Calculated properties

crystal & space group & case & theory & result & measured \\
\hline
Mn₂Os₅B₄ & Pbam & - & DFT (PBE) & mean atomic volume 11.4 Å³/atom & - \\
TiZrO₄ & R-3m & at 10 GPa & LAK & calculated band gap 2.36 eV & TiZrO4 (alloy, Pbcn) at ambient pressure: band gap = 3.65 eV (diffuse reflectance at room temperature) \\
ZrCo₆Ge₆ & P6/mmm & +3% biaxial strain in the (0001) plane & PW91 & calculated band gap 0.00 eV & - \\
cubic KBH₄ & F-43m & - & SevenNet-l3i5 (machine-learned potential) & mean atomic volume 12.6 Å³/atom & KBH4 (P42/nmc): volume = 12.01 Å³/atom (diffraction) \\
Mo₂Nb₂CN₃ & P3m1 & - & DFT (PBE) & ρ 8.405 g/cm3; mean nearest-neighbour distance 2.201 Å; cell parameter a 2.928 Å; unit-cell parameter c 11.49 Å; mean distance d_avg of the 3 nearest atoms from the Nb site 2.219 Å & - \\
Cu₆ZnBi & Pmm2 & - & DFT (r2SCAN) & mean atomic volume 13.9 Å³/atom & - \\
TlCrOF₃ & P2₁ & - & PBE+U & ΔE_f -2.34 eV/atom & - \\
HfNbO4 & P4/mmm & - & DFT (PBE) & density of states N(E) averaged over approximately E_F ± 0.2 eV 0.781 states/eV per atom & - \\
Ca₃PbF₈ & P4/mmm & - & HSE06@PBE & calculated band gap 6.05 eV & - \\
Cu₂InGaO₄ & P-3m1 & at 12 GPa & DFT (PBEsol) & cell parameter a 3.028 Å; unit-cell parameter c 11.48 Å; ρ 6.840 g/cm3; mean nearest-neighbour distance 1.865 Å; smallest first-neighbour distance of gallium 1.994 Å; distance from gallium to the furthest atom in its first coordination sphere 1.994 Å & - \\
Ta₂O₅ & Pmmn & -0.75% uniaxial strain along [010] & DFT (PBE) & reciprocal of the direction-averaged inverse hole effective mass 2.369 m_0; E_strain 0.587 meV atom⁻¹; uniaxial tensile stress (negative in compression) -1.736 GPa & - \\
EuAu₃Si & P4/nmm & - & PBE+U & ΔE_f -0.57 eV/atom & - \\
HfTiS₄ & Cmmm & +4.5% biaxial strain in the (001) plane & DFT (PBE) & distance from titanium to the furthest atom in its first coordination sphere 2.657 Å; strain perpendicular to the (001) plane -2.818 % & - \\
HfZrTi₂O₈ & C222 & +0.8% uniaxial strain along [001] & MACE-MPA-0 (machine-learned potential) & E_strain 0.393 meV atom⁻¹; uniaxial tensile stress (negative in compression) 1.186 GPa & - \\
Ba₃TaHf₂O₉ & P4/mmm & on the lattice of Ba3TaTi2O9 & DFT (PBE) & mean nearest-neighbour distance 2.199 Å; mean distance d_avg of the 6 nearest atoms from the Hf site 2.045 Å & - \\
RbTi₂CP & P4mm & - & DFT (PBEsol) & ΔE_f -0.42 eV/atom & - \\